C6H5Cl2NaO4S (P21/c): calculated and measured properties

Volume: calculated: r2SCAN+rVV10 12.38 Å³/atom | measured: 12.75 Å³/atom (100 K, diffraction)